Q: What does r²SCAN give for As4 Li1 Na1 Sn4 [P2/m] (under biaxial strain of +1.6% in the (001) plane)?
A: The distance from As to its farthest first-shell neighbor is 3.033 Å and the out-of-plane strain normal to (001) is -1.317 %.

Q: What does PBE give for B4 ZnO (+0.5% [0001] uniaxial strain) (remark: doubtful)?
A: The relative permittivity εr (electronic contribution, averaged over directions) is 5.677.
Measurements on unstrained ZnO (P63mc) find an electronic permittivity of 3.7.

Q: What does PBE give for As1 Ba1 Fe2 P1 [I4mm]?
A: The V/N is 18.9 Å^3/atom.

Task: estimate the PBE result for ordered InP0.5As0.5 [P3m1].
Answer: calculated minimum vertical band gap 0.215 eV

Task: estimate the PBE result for O5 Ti1 W1 [I4mm].
Answer: unit cell dimension a 5.163 Å, cell parameter along the c axis 9.282 Å, crystallographic density Dx 4.184 g/cc and mean NN distance 1.856 Å

Q: What does PET-OMat-S (machine-learned potential) give for Sr2CdWS6 [I4/m]?
A: The lowest q = 0 optical phonon frequency ν_opt (minus sign if imaginary) is -80.86 cm^-1.

Q: What does BLYP give for O9 Pb3 Sn1 Ti2 [Cm] (-3% strain along the [001] axis, no transverse cell relaxation)?
A: The E(ε) − E(0) is 5.737 meV atom⁻¹ and the σ (uniaxial, tension positive) is -4.087 GPa.

Q: What does PW91 give for Co4 N1 [Pm-3m]?
A: The net magnetization is 1.23 Bohr magnetons per atom.

Task: estimate the MACE-MPA-0 (machine-learned potential) result for NbSi3C4 [P3m1].
Answer: lowest q = 0 optical phonon frequency ν_opt (minus sign if imaginary) -48.20 cm^-1

Task: estimate the PBE result for Ni3 Pd1 [Cmmm] (8 GPa).
Answer: net magnetization 0.52 Bohr magnetons per atom
Experiment gives Ni0.75Pd0.25 (alloy, Fm-3m) at ambient pressure a saturation moment per atom of 0.59 μB.

Task: estimate the MACE-MPA-0 (machine-learned potential) result for Co1 Cu2 Ni2 [R3m].
Answer: Hill shear modulus 76.49 GPa, Young's modulus E in the Hill approximation 199.3 GPa, C11 299.5 GPa, C12 121.8 GPa, C13 88.00 GPa and C33 322.4 GPa

Task: estimate the PBEsol result for cubic KNbO3 (under biaxial strain of -1% in the (001) plane).
Answer: lowest q = 0 optical phonon frequency ν_opt (minus sign if imaginary) -218.4 cm^-1

Task: estimate the PET-OMat-S (machine-learned potential) result for SnGe2Si3N8 [C2] (-2.4% biaxial strain in the (001) plane, other dimensions held).
Answer: E(ε) − E(0) 20.45 meV atom⁻¹ and average in-plane stress (tensile positive) -12.69 GPa

Q: What does PBE give for Hf3 O8 Si1 [Immm]?
A: The V/N is 11.5 Å^3/atom.

Task: estimate the PBE result for Mo2TiCrN4 [P2/m].
Answer: near-Fermi-level density of states (DOS, window half-width ≈ 0.4 eV) 0.531 states/eV per atom and largest local spin magnetic moment μ_spin 2.198 μ_B

Q: What does r²SCAN give for Si6 V1 W2 [C2/m]?
A: The V/N is 13.1 Å^3/atom.

Q: What does LDA give for O3 Sn1 Sr1 [Pm-3m] (20 GPa)?
A: The static k value is 32.0.
Measurements on O3 Sn1 Sr1 (Pnma) at ambient pressure find a static permittivity of 12 (ceramic).

Task: estimate the PBE result for Al2 As1 Ga2 P3 [Fmm2] (-1% [010] uniaxial strain).
Answer: V/N 21.4 Å^3/atom

Q: What does PBE give for Fe2Co2N [P4/mmm] (-1.6% biaxial strain in the (001) plane)?
A: The unit cell dimension a is 3.726 Å, the cell parameter along the c axis is 3.723 Å, the crystallographic density Dx is 7.825 g/cc, the mean NN distance is 2.017 Å, the distance from nitrogen to the closest atom in its first coordination shell is 1.862 Å and the distance from N to its farthest first-shell neighbor is 1.863 Å.

Q: What does rev-vdW-DF2 give for ordered W0.5Mo0.5Se2 [P-6m2] (under biaxial strain of +1% in the (0001) plane)?
A: The E(ε) − E(0) is 2.552 meV atom⁻¹ and the average in-plane stress (tensile positive) is 2.080 GPa.

Q: What does PBEsol give for Ca2 La1 Nb1 O6 [Fm-3m]?
A: The lowest q = 0 optical phonon frequency ν_opt (minus sign if imaginary) is -247.8 cm^-1.

Q: What does LDA give for Si5C4Ge [Imm2]?
A: The V/N is 11.6 Å^3/atom.

Q: What does PBE0@PBE give for Nb1 O5 Ta1 [C2/m]?
A: The calculated bandgap energy is 4.32 eV.

Q: What does PBE give for Cd3 Mn1 Te4 [Pmm2]?
A: The hole effective mass (harmonic mean over directions) is 0.258 m0 and the largest local spin magnetic moment μ_spin is 4.597 μ_B.